Computed values

* PrBiS2Cl2 (P4mm): PBE+D3(BJ) E_f -1.5 eV atom⁻¹
* CdMnS2 (Cm): GGA-PBEsol a 6.948 angstrom, length of lattice vector b 12.04 angstrom, cell parameter along the c axis 6.541 angstrom, mass per unit volume 4.213 g cm⁻³, average nearest-neighbor distance ⟨dNN⟩ 2.417 angstrom, ∠(a, c) of the conventional cell 90.03 °
* In₁₀SbP₃As₆ (P1), sheared by +1.5% between the [001] and [100] axes: revTPSS (remark: doubtful: the gap is so narrow that the bands may be crossed or inverted) calculated lowest direct bandgap 0.034 eV
* NiBN₂ (P6̄m2): rVV10 mass per unit volume 3.469 g cm⁻³, average nearest-neighbor distance ⟨dNN⟩ 1.648 angstrom, a 2.855 angstrom, average nearest-neighbor distance at the 3-coordinate Ni site 1.648 angstrom
* Ni₂YSi₂ (I4/mmm), at the lattice parameters of YPd₂Si₂: GGA-PBE calculated Eg 0.0 eV
* Li₂Na₂TeSe (R3m): LDA directionally averaged hole effective mass (harmonic mean) 0.592 m₀, Hill-averaged shear modulus GH 12.94 GPa, E_VRH 33.75 GPa, c11 44.01 GPa, c12 20.97 GPa
* TiSnBa₂O₆ (R3̄m), at the lattice parameters of Pb₂SnTiO₆: GW (G0W0 from PBEsol) calculated lowest direct bandgap 4.574 eV
* WSnO₅ (Pm), uniaxially strained by +3.6% along [001], zero transverse strain: GGA-PBEsol tension-positive uniaxial stress 5.571 GPa
* Zr₂PbBaO₆ (Pmm2), (001) in-plane biaxial strain of +3%, no out-of-plane cell relaxation: PW91 strain energy Es 25.80 meV per atom, mean in-plane stress σ∥ (positive = tensile) 8.404 GPa
* Sn₃Si₅ (Cm): GGA-PBE average DOS within approximately ±0.2 eV of the Fermi level 0.141 states/eV per atom
* ScB₂As₃ (P3̄m1), 4.5 GPa: PBE+D3(BJ) average DOS within approximately ±0.4 eV of the Fermi level 0.502 states/eV per atom
* PbTiO3 (Pm-3m), on the lattice of PbZrO3: GGA-PBE (remark: doubtful) directionally averaged hole effective mass (harmonic mean) 1.793 m₀
* InSc₂YN₄ (I4/mmm), [110] axis strained uniaxially by -1.5%: GGA-PBE strain energy Es 2.735 meV per atom, tension-positive uniaxial stress -4.479 GPa
* AlGaB₂As₄ (Pmm2): LDA E_f 0.4 eV atom⁻¹
* B2 FeCo: GGA-PBE net magnetization 2.2 μB per atom; vs lab value: saturation moment per atom = 2.35 μB (CsCl type (B2), atomically ordered)
* Mn₂LaBaSb₄ (I4mm), (110) biaxial strain, ε = +1.2%: GGA-PBE a 4.448 angstrom, cell parameter along the c axis 23.25 angstrom, mass per unit volume 6.306 g cm⁻³, average nearest-neighbor distance ⟨dNN⟩ 3.015 angstrom, shortest center-to-vertex distance in the Ba coordination polyhedron 3.579 angstrom, largest Ba–ligand distance in the first coordination shell 4.448 angstrom
* MoWNb₂Se₈ (Imm2), (010) biaxial strain, ε = -4.5%: optB88-vdW (remark: doubtful) average DOS within approximately ±0.4 eV of the Fermi level 0.464 states/eV per atom
* rutile vanadium dioxide, (001) in-plane biaxial strain of +2.4%, no out-of-plane cell relaxation: revTPSS average DOS within approximately ±0.2 eV of the Fermi level 0.527 states/eV per atom, spin polarization near EF 99.84 %, largest single-site spin moment (m_max) 1.085 μ_B
* Ga₃InSb₄ (P3m1), (0001) biaxial strain, ε = -3%: GGA-PBEsol calculated Eg 0.0 eV; vs lab value: unstrained Ga0.75In0.25Sb (alloy, F-43m): band gap = 0.5 eV (polycrystal, 300 K, electrical and optical)
* In₇Ni₄Sb (R3m): GGA-PBE a 4.400 angstrom, cell parameter along the c axis 43.56 angstrom, mass per unit volume 7.913 g cm⁻³, average nearest-neighbor distance ⟨dNN⟩ 2.676 angstrom, shortest center-to-vertex distance in the Sb coordination polyhedron 2.650 angstrom, largest Sb–ligand distance in the first coordination shell 2.678 angstrom
* Ge2HfN4 (Pm): GGA-PBE (remark: doubtful) directionally averaged hole effective mass (harmonic mean) 1.363 m₀
* SnMn₃ (P6₃/mmc), (0001) biaxial strain, ε = +1%: LAK largest single-site spin moment (m_max) 3.175 μ_B; vs lab value: unstrained SnMn3 (P63/mmc): ordered moment = 3 μB (for Mn, by neutron diffraction)
* In₂SbAl₂As₅ (R3m): GGA-PBEsol E_f -0.1 eV atom⁻¹
* palladium: GGA-PBE c44 65.22 GPa, νH 0.381, longitudinal acoustic velocity (polycrystalline average) 4.491 km s⁻¹, polycrystalline shear wave velocity 1.970 km s⁻¹, θD from the mean sound velocity 266.6 K; vs lab value: C44 = 71.6 GPa (single crystal, 298 K), Poisson's ratio = 0.39 (polycrystal, 295 K), longitudinal speed of sound = 4.68 km/s, transverse speed of sound = 1900 m/s (fcc), Debye temperature = 275 K (fcc, 298 K, calorimetric)